Simulation summary

Ti$_2$ZnBi (P4/mmm, No. 123) by DFT (r2SCAN) → largest site-resolved magnetic moment 0.98 μB, magnetic polarization J 0.00 T, magnitude of the spin polarization at the Fermi level 0.00 %, energy of the lowest non-ferromagnetic order relative to the ferromagnetic state -11.9 meV per magnetic atom
Sc$_3$Ni$_5$B$_2$ (P4/mbm, No. 127) by DFT (r2SCAN) (remark: the magnetic order is undecided) → largest site-resolved magnetic moment 0.17 μB, magnetic polarization J 0.07 T, magnitude of the spin polarization at the Fermi level 8 %, energy of the lowest non-ferromagnetic order relative to the ferromagnetic state 2 meV per magnetic atom
Mn$_3$Al$_4$ (Immm, No. 71) by DFT (r2SCAN) (remark: the magnetic order is undecided) → largest site-resolved magnetic moment 3.38 μB, magnetic polarization J 0.00 T, magnitude of the spin polarization at the Fermi level 0.00 %, energy of the lowest non-ferromagnetic order relative to the ferromagnetic state -95 meV per magnetic atom
Rb$_3$LaIrO$_6$ (R$\bar{3}$c, No. 167) by DFT (r2SCAN) → largest site-resolved magnetic moment 1.11 μB, magnetic polarization J 0.00 T, energy of the lowest non-ferromagnetic order relative to the ferromagnetic state -11.8 meV per magnetic atom
double perovskite Ba2CoWO6 by r²SCAN+U → largest site-resolved magnetic moment 2.65 μB, magnetic polarization J 0.00 T, energy of the lowest non-ferromagnetic order relative to the ferromagnetic state -7 meV per magnetic atom; vs measured: ordered moment 2 μB (cubic double perovskite, rock-salt ordered, powder, for Co, 2 K, neutron diffraction), saturation moment per atom 0.21 μB (in a saturating field, 1.6 K, pulsed-field magnetization)
NiRh$_3$O$_8$ (Fmmm, No. 69) by r²SCAN+U (remark: the magnetic order is undecided) → largest site-resolved magnetic moment 1.37 μB, magnetic polarization J 0.28 T, magnitude of the spin polarization at the Fermi level 46 %, energy of the lowest non-ferromagnetic order relative to the ferromagnetic state 4 meV per magnetic atom
Eu$_3$Ag$_2$ (R$\bar{3}$, No. 148) by DFT (r2SCAN) → largest site-resolved magnetic moment 6.97 μB, magnetic polarization J 1.67 T, magnitude of the spin polarization at the Fermi level 58 %, energy of the lowest non-ferromagnetic order relative to the ferromagnetic state 6 meV per magnetic atom
V$_5$O$_{12}$ (P2$_1$/c, No. 14) by r²SCAN+U (remark: the magnetic order is undecided) → largest site-resolved magnetic moment 0.69 μB, magnetic polarization J 0.05 T, energy of the lowest non-ferromagnetic order relative to the ferromagnetic state 0.0 meV per magnetic atom
Y$_8$Ru$_3$Pd$_{21}$ (Fm$\bar{3}$m, No. 225) by DFT (r2SCAN) (remark: the magnetic order is undecided) → largest site-resolved magnetic moment 0.50 μB, magnetic polarization J 0.00 T, magnitude of the spin polarization at the Fermi level 0.00 %, energy of the lowest non-ferromagnetic order relative to the ferromagnetic state -4 meV per magnetic atom
Ca6CrRuN6 (R3) by DFT (r2SCAN) (remark: the magnetic order is undecided) → largest site-resolved magnetic moment 0.44 μB, magnetic polarization J 0.00 T, magnitude of the spin polarization at the Fermi level 99 %, energy of the lowest non-ferromagnetic order relative to the ferromagnetic state 1 meV per magnetic atom
Fe$_2$Co$_4$SiAs (P4/mmm, No. 123) by DFT (r2SCAN) → largest site-resolved magnetic moment 3.17 μB, magnetic polarization J 1.63 T, magnitude of the spin polarization at the Fermi level 18 %, energy of the lowest non-ferromagnetic order relative to the ferromagnetic state 191 meV per magnetic atom
Zr$_{24}$IrO$_{47}$ (P1, No. 1) by DFT (r2SCAN) → largest site-resolved magnetic moment 0.36 μB, magnetic polarization J 0.01 T, energy of the lowest non-ferromagnetic order relative to the ferromagnetic state 8 meV per magnetic atom
PaB$_2$C (R$\bar{3}$m, No. 166) by DFT (r2SCAN) → largest site-resolved magnetic moment 0.47 μB, magnetic polarization J 0.00 T, magnitude of the spin polarization at the Fermi level 0.00 %, energy of the lowest non-ferromagnetic order relative to the ferromagnetic state -5 meV per magnetic atom
Na$_2$LaNiAl$_{21}$O$_{35}$ (P$\bar{1}$, No. 2) by DFT (r2SCAN) → largest site-resolved magnetic moment 1.63 μB, magnetic polarization J 0.00 T, energy of the lowest non-ferromagnetic order relative to the ferromagnetic state -2 meV per magnetic atom
WMn$_4$Ge$_4$ (I4/m, No. 87) by DFT (r2SCAN) → largest site-resolved magnetic moment 3.20 μB, magnetic polarization J 0.00 T, magnitude of the spin polarization at the Fermi level 0.00 %, energy of the lowest non-ferromagnetic order relative to the ferromagnetic state -46 meV per magnetic atom
Cu5AuGe5BO18 (P1) by r²SCANh → largest site-resolved magnetic moment 0.72 μB, magnetic polarization J 0.00 T, energy of the lowest non-ferromagnetic order relative to the ferromagnetic state -17 meV per magnetic atom
Ti$_4$Ge$_7$MoF$_{32}$ (Pm, No. 6) by r²SCAN+U+rVV10 (remark: the magnetic order is undecided) → largest site-resolved magnetic moment 2.25 μB, magnetic polarization J 0.07 T, energy of the lowest non-ferromagnetic order relative to the ferromagnetic state 0.0 meV per magnetic atom
FeCoPt2 (I4/mmm) by DFT (r2SCAN) → largest site-resolved magnetic moment 3.38 μB, magnetic polarization J 1.28 T, magnitude of the spin polarization at the Fermi level 34 %, energy of the lowest non-ferromagnetic order relative to the ferromagnetic state 22 meV per magnetic atom
GdGa$_{23}$B$_8$N$_{32}$ (P1, No. 1) by DFT (r2SCAN) (remark: the magnetic order is undecided) → largest site-resolved magnetic moment 6.79 μB, magnetic polarization J 0.12 T, energy of the lowest non-ferromagnetic order relative to the ferromagnetic state 0.0 meV per magnetic atom
CoFe3N4 (P-43m) by DFT (r2SCAN) → largest site-resolved magnetic moment 2.99 μB, magnetic polarization J 0.16 T, magnitude of the spin polarization at the Fermi level 35 %
Al3VO6 (C2) by r²SCAN+U → largest site-resolved magnetic moment 1.49 μB, magnetic polarization J 0.00 T, energy of the lowest non-ferromagnetic order relative to the ferromagnetic state -41 meV per magnetic atom
MnTi$_2$O$_6$ (P2$_1$/c, No. 14) by DFT (r2SCAN) → largest site-resolved magnetic moment 2.43 μB, magnetic polarization J 0.00 T, energy of the lowest non-ferromagnetic order relative to the ferromagnetic state -13 meV per magnetic atom
CaIrO$_3$ (calcium iridate) (Pnma, No. 62) by DFT (r2SCAN) (remark: the magnetic order is undecided) → largest site-resolved magnetic moment 0.43 μB, magnetic polarization J 0.00 T, energy of the lowest non-ferromagnetic order relative to the ferromagnetic state 0.0 meV per magnetic atom; vs measured: CaIrO3 (Cmcm): saturation moment per atom 0.008 μB (polycrystal, 5 K, SQUID magnetometry)
Tl8RuP7O16F16 (Amm2) by r²SCAN+rVV10 (remark: the magnetic order is undecided) → largest site-resolved magnetic moment 0.37 μB, magnetic polarization J 0.01 T, energy of the lowest non-ferromagnetic order relative to the ferromagnetic state 0.0 meV per magnetic atom
Ba4Ni4MoO3(PO4)(P2O7)3 (P1) by r²SCAN+U (remark: the magnetic order is undecided) → largest site-resolved magnetic moment 1.71 μB, magnetic polarization J 0.02 T, energy of the lowest non-ferromagnetic order relative to the ferromagnetic state -15 meV per magnetic atom
Ba$_2$Ir$_9$Al$_9$ (P4/nmm, No. 129) by r²SCAN+rVV10 (remark: the magnetic order is undecided) → largest site-resolved magnetic moment 0.12 μB, magnetic polarization J 0.00 T, magnitude of the spin polarization at the Fermi level 16 %
Ba$_{20}$Bi$_3$Sc$_8$O$_{28}$ (P4/mmm, No. 123) by DFT (r2SCAN) (remark: the magnetic order is undecided) → largest site-resolved magnetic moment 0.04 μB, magnetic polarization J 0.01 T, magnitude of the spin polarization at the Fermi level 41 %
Mn2FeRh4Sb (I41/amd) by DFT (r2SCAN) → largest site-resolved magnetic moment 3.99 μB, magnetic polarization J 1.48 T, magnitude of the spin polarization at the Fermi level 23 %, energy of the lowest non-ferromagnetic order relative to the ferromagnetic state 29 meV per magnetic atom
Ti$_5$Rh$_8$Ga$_3$ (Cm, No. 8) by DFT (r2SCAN) (remark: the magnetic order is undecided) → largest site-resolved magnetic moment 0.19 μB, magnetic polarization J 0.00 T, magnitude of the spin polarization at the Fermi level 0.00 %, energy of the lowest non-ferromagnetic order relative to the ferromagnetic state -3.3 meV per magnetic atom
La$_3$B$_3$N (P$\bar{1}$, No. 2) by DFT (r2SCAN) (remark: the magnetic order is undecided) → largest site-resolved magnetic moment 0.12 μB, magnetic polarization J 0.08 T, magnitude of the spin polarization at the Fermi level 0.00 %
KBa$_7$Sr$_7$Gd(O$_2$)$_{16}$ (P1, No. 1) by DFT (r2SCAN) (remark: the magnetic order is undecided) → largest site-resolved magnetic moment 6.86 μB
Fe4AlSi3 (R3) by DFT (r2SCAN) → largest site-resolved magnetic moment 1.57 μB, magnetic polarization J 0.70 T, magnitude of the spin polarization at the Fermi level 69 %, energy of the lowest non-ferromagnetic order relative to the ferromagnetic state 30 meV per magnetic atom